Zn2STe [P-4m2, No. 115], under biaxial strain of -1% in the (001) plane by PBEsol -> volume 23.1 Å3/atom
Re2Se3Te [P-3m1] by PBE+D3(BJ) -> volume 20.1 Å3/atom
SbTe3 [R3m], at 2 GPa by PBE+D3 -> volume 30.5 Å3/atom
3C-SiC [F-43m], +1.5% biaxial strain in the (001) plane by r2SCAN -> volume 10.6 Å3/atom; vs measured: unstrained SiC (F-43m): volume = 10.35 Å³/atom (diffraction)